First-principles data

We ran GGA-PBEsol on LiVRhTl [F-43m] and found that its CBM effective mass is 0.61 m_e. When Ir3GaC [Pm-3m] is calculated with r²SCAN, the density of states N(E) averaged over approximately E_F ± 0.2 eV is 0.697 states/eV per atom, the shear modulus (VRH average) is 37.79 GPa, the isotropic Young's modulus in the Voigt–Reuss–Hill (VRH) scheme is 108.4 GPa, the second-order elastic constant C11 is 371.5 GPa, the second-order elastic constant C12 is 229.7 GPa and the second-order elastic constant C44 is 24.10 GPa. When rhombohedral Co7 Mn6 [R3̄m, #166] is calculated with v2-sregTM (remark: doubtful), the density of states N(E) averaged over approximately E_F ± 0.4 eV is 1.135 states/eV per atom, the spin polarization near E_F is -15.55 % and the largest local magnetic moment (spin contribution) is 3.421 Bohr magnetons. We ran LDA on trigonal O5 Sc2 Zn2 [P3̄m1, #164] and found that its ΔH_f is -2.77 eV/atom. In the lab, Ru1 Si1 Ta1 (orthorhombic TiFeSi type, Ima2) shows a Debye temperature of 296 K (ceramic, calorimetric, low-temperature specific heat). We ran PET-OMat-S (machine-learned potential) on orthorhombic Ru1 Si1 Ta1 [Pnma, #62] and found that its shear modulus (VRH average) is 95.99 GPa, its isotropic Young's modulus in the Voigt–Reuss–Hill (VRH) scheme is 252.3 GPa, its polycrystalline Poisson's ratio ν (Hill average) is 0.314, its polycrystalline P-wave velocity is 5.542 km/s, its transverse acoustic velocity v_T in polycrystalline form is 2.884 km/s and its Debye temperature (elastic) is 390.7 K. We ran r²SCAN on Al2NiAg3 [C2/m] and found that its mean bond length between the Al site and its 12 nearest neighbours is 2.867 angstrom. When Ni3C [P6322] (+2.25% biaxial strain in the (10-10) plane) is calculated with OFR2, the density of states N(E) averaged over approximately E_F ± 0.2 eV is 0.652 states/eV per atom. We ran r²SCAN on orthorhombic Ge2 Ti3 Zr1 [Fmm2, #42] and found that its density of states N(E) averaged over approximately E_F ± 0.2 eV is 0.486 states/eV per atom. When tetragonal Ru1 Ta8 [I4/mmm, #139] (-1.5% biaxial strain in the (100) plane) is calculated with GGA-PBEsol, the mean atomic volume is 16.9 Å3/atom. We ran PET-OMat-S (machine-learned potential) on Ce2PdIn8 [P4/mmm] (-1.5% uniaxial strain along [100]) and found that its E_strain is 1.446 meV per atom and its σ_uniaxial (tensile > 0) is -1.249 GPa. When CoPt2Cu3 [Pmmm] (+1.5% biaxial strain in the (001) plane) is calculated with r2SCAN-L, the density of states N(E) averaged over approximately E_F ± 0.2 eV is 0.570 states/eV per atom, the spin polarization near E_F is -36.93 % and the largest local magnetic moment (spin contribution) is 1.940 Bohr magnetons. When triclinic C₂H₇N₃S₂ [P1̄, #2] (at 3 GPa) is calculated with PBEsol+D3 (remark: doubtful: the cell may not be fully relaxed), the hole conductivity effective mass (directional harmonic mean) is 3.170 m_e. Measurements on Fe1 Ni1 (P4/mmm) find a volume of 11.49 Å³/atom (diffraction). When rhombohedral Fe1 Ni1 [R3̄m, #166] is calculated with GGA-PBEsol, the mean atomic volume is 10.7 Å3/atom. When rhombohedral Ag1 Co3 Ta1 Ti1 [R3m, #160] is calculated with PBEsol+DMFT, the calculated band gap is 0.00 eV. We ran HSE on monoclinic Cd2 Mg2 S7 Zn3 [Cm, #8] and found that its calculated min. direct gap is 3.141 eV. When rhombohedral Cu2 Ir2 Ru3 [R3̄m, #166] is calculated with rMS-RPBEl (remark: doubtful: it includes the strain energy of another functional's geometry), the ΔH_f is 0.14 eV/atom. When MnCoPd2Ni2 [P2/m] (+0.75% uniaxial strain along [010]) is calculated with HSE, the density of states N(E) averaged over approximately E_F ± 0.2 eV is 0.220 states/eV per atom, the spin polarization near E_F is -13.67 % and the largest local magnetic moment (spin contribution) is 4.130 Bohr magnetons. We ran MACE-MPA-0 (machine-learned potential) on cubic Al1 N2 Ti7 [Fm3̄m, #225] and found that its shear modulus (VRH average) is 81.21 GPa, its isotropic Young's modulus in the Voigt–Reuss–Hill (VRH) scheme is 206.5 GPa, its second-order elastic constant C11 is 238.6 GPa, its second-order elastic constant C12 is 106.7 GPa, its second-order elastic constant C44 is 93.34 GPa and its polycrystalline Poisson's ratio ν (Hill average) is 0.272. We ran r2SCAN+D3(BJ) on monoclinic C₆H₄Br₂O₂Se [Pc, #7] (at 0.5 GPa) and found that its d_max from O to its first coordination shell is 1.446 angstrom and its volumetric change is -3.887 %. When tetragonal C1 Co2 Mg1 Rh1 [P4/mmm, #123] (+2.25% biaxial strain in the (001) plane) is calculated with GGA-PBEsol, the relative change in the (001) interplanar spacing is -1.024 %. When HfV5 [Cmmm] is calculated with HSE, the density of states N(E) averaged over approximately E_F ± 0.2 eV is 1.132 states/eV per atom. We ran HSE on tetragonal Hf2 S8 Si1 Zr1 [P4̄2m, #111] and found that its calculated min. direct gap is 1.585 eV and its optical transition energy (median) is 5.563 eV. When tetragonal Co1 Cu3 Ti4 [I4mm, #107] (+1.6% biaxial strain in the (001) plane) is calculated with r²SCAN, the mean atomic volume is 14.0 Å3/atom. We ran HSE on trigonal Mo1 Re1 S6 Ti1 [P3m1, #156] (on the lattice of TiMoReSe6) (remark: doubtful) and found that its net spin moment is 0.03 Bohr magnetons per atom.